DFT results

formula; symmetry; case; expt.; functional; remark; result
Na3AgS2; Ibam; neutral S vacancy, 24-atom cell; -; HSE; -; "calculated widest gap in the density of states around E_F 1.829 eV; calculated HOMO-LUMO gap 1.829 eV"
monoclinic MgZnCd₄O₆; Cm; -; -; GGA-PBE; -; "D_calc 5.800 g/cc; average nearest-neighbor distance 2.085 Å; length of lattice vector a 12.90 Å; b 3.501 Å; cell length c 8.302 Å; conventional unit cell angle β 104.0 deg"
α-Na₂MgPb; -; (101̄0) surface plane, thickness t = 4.5 Å; -; SevenNet-l3i5+D3(BJ) (machine-learned potential); -; specific surface energy 0.5 J m⁻²
monoclinic CoPtNiAl₃; C2/m; Au incorporated on the Pt sublattice (Au(Pt)), substituted fraction x = 1/4; -; r²SCAN; doubtful: it includes the strain energy of another functional's geometry; substitution energy E_sub 1.7 eV
orthorhombic PtNiGeSi; Pmn2₁; -; -; GGA-PBE; -; density of states within about 0.2 eV of the Fermi energy 0.290 states/eV per atom
rutile molybdenum dioxide; -; -; -; GGA-PBEsol; -; "density of states within about 0.2 eV of the Fermi energy 0.526 states/eV per atom; spin polarization near the Fermi level 31.42 %; largest atomic spin magnetic moment 1.658 μ_B"
orthorhombic W₂CoB₂; Immm; (100) surface plane, thickness t = 6.3 Å; -; GGA-PBE; -; density of states within about 0.2 eV of the Fermi energy 0.551 states/eV per atom
manganite (HMnO₂); -; Cl incorporated on the O sublattice (Cl(O)) (3-fold site), substituted fraction x = 1/16; -; PBE+U; -; calculated HOMO-LUMO gap 0.000 eV
rhombohedral InBP₂; R3m; -; -; GGA-PBEsol; -; mean atomic volume 18 Å^3/atom
rhombohedral germanium telluride; -; -; formation enthalpy -49.6 kJ/mol, or -0.257 eV per atom (at 298 K); r²SCAN; doubtful: it includes the strain energy of another functional's geometry; enthalpy of formation 0.0 eV atom⁻¹
WMoGe2; -; (10-10) film, about 8 Å thick, with Si for the outermost Ge; -; GGA-PBE; -; density of states within about 0.2 eV of the Fermi energy 0.704 states/eV per atom
monoclinic Cu₄BiAs₂PS₄; Pm; -; -; PET-MAD-S 1.6 (machine-learned potential); -; enthalpy of formation -0.2 eV atom⁻¹
tetragonal Ca₃BN₃; P4/mmm; (110) surface plane, thickness t = 7.6 Å; -; GGA-PBE; -; valence band maximum below the vacuum level 2.9 eV
trigonal K₂NaCl₃; P3̄m1; neutral vacancy on the Cl sublattice (V(Cl)) (next to 3 K and 3 Na), 24-atom host supercell, chemical potentials taken from the elemental phases; -; PET-OMat-S (machine-learned potential); -; energy of formation 4.6 eV
trigonal Ti₂InN₃; P3̄m1; C incorporated on the N sublattice (C(N)) (next to 3 In and 3 Ti), substituted fraction x = 1/12; -; GGA-PBE; doubtful: it includes the strain energy of another functional's geometry; substitution energy E_sub 2.1 eV
In2GaS3; -; sheet; -; GGA-PBEsol; -; E_vac − E_CBM 4.2 eV